{"formula": "Cl4 Pb1 Sn1", "case": "two-dimensional crystal, uniaxial Δa/a_0 = +2%, with a the shortest lattice vector", "xc": "DFT-PBEsol", "strain-induced change in total energy [meV/atom]": 0.605, "σ_2D (uniaxial, tensile positive) [N/m]": 0.316}
{"formula": "half-Heusler TiCoSb", "sg": "F-43m", "case": "+2.4% biaxial strain in the (111) plane", "xc": "SCAN", "calculated band gap E_g [eV]": 0.95}
{"formula": "CdPbSeTe", "sg": "P3m1", "xc": "HSEsol", "calculated minimum vertical band gap [eV]": 1.604}
{"formula": "rock-salt LiF", "xc": "MACE-MPA-0 (machine-learned potential)", "volume per atom [Å³ per atom]": 8.6, "lab value": "volume = 8.17 Å³/atom (diffraction)"}
{"formula": "Cr1 Hf1 N3 Zr1", "sg": "No. 156", "case": "lattice parameters set to HfZrTiN3 values", "xc": "r²SCAN+rVV10", "net magnetic moment μ [μB per atom]": 0.40}
{"formula": "Se1 Zn1", "sg": "No. 180", "xc": "PBE+D3(BJ)", "volume per atom [Å³ per atom]": 20.3, "lab value": "Se1 Zn1 (F-43m): volume = 22.55 Å³/atom (diffraction)"}
{"formula": "Ag2 Co1 Cu5", "sg": "No. 156", "xc": "WC", "formation energy from the elements [eV per atom]": 0.19}
{"formula": "Ba3 N2 O12 Si6", "sg": "No. 147", "case": "-2% axial strain in the [1-100] direction", "xc": "PET-MAD-S 1.6 (machine-learned potential)", "volume per atom [Å³ per atom]": 13.7}
{"formula": "cubic perovskite YAlO3", "sg": "Pm-3m", "xc": "DFT-PBEsol", "calculated minimum vertical band gap [eV]": 3.396}
{"formula": "ordered In0.5Al0.5As", "sg": "No. 156", "xc": "GW (G0W0 from PBEsol)", "calculated band gap E_g [eV]": 1.19}
{"formula": "As3 Ga2 In4 P3", "sg": "No. 8", "xc": "PET-OMat-S (machine-learned potential)", "Θ_D (elastic) [K]": 283.0}
{"formula": "hexagonal close-packed Ru", "case": "+1.5% equibiaxial strain in (10-10)", "xc": "EAM (force field)", "volume per atom [Å³ per atom]": 14.1, "lab value": "unstrained Ru (P63/mmc): volume = 13.57 Å³/atom (diffraction)"}
{"formula": "W4Se5Te3", "sg": "P3m1", "case": "-1.5% uniaxial strain along [1-100]", "xc": "PBE+D3(BJ)", "volume per atom [Å³ per atom]": 21.2}
{"formula": "Sr6Ru2ZnO12", "sg": "C2/m", "case": "+1.2% biaxial strain in the (001) plane", "xc": "DFT-PBEsol", "volume per atom [Å³ per atom]": 13.7}
{"formula": "hexagonal InGaO3", "sg": "No. 194", "xc": "hybrid DFT (HSE06)", "calculated band gap E_g [eV]": 3.26, "lab value": "InGaO3 (β-Ga2O3 type, C2/m): band gap = 3.3 eV (approximate)"}
{"formula": "Mo1 Se2", "case": "two-dimensional crystal, biaxially strained in plane by -3%", "xc": "DFT-PBE", "strain-induced change in total energy [meV/atom]": 26.19, "mean in-plane 2D stress (positive = tensile) [N/m]": -4.558}